DFT results

Task: estimate the PET-OMAD-S (machine-learned potential) result for CuO (P42/mmc) (+0.75% equibiaxial strain in (001)).
Answer: average volume per atom 10.8 A^3/atom
When unstrained CuO (C2/c) is measured, the volume is 10.11 Å³/atom (diffraction).

Task: estimate the PBE+U result for Mn5SbO8 (R-3m).
Answer: average volume per atom 12.6 A^3/atom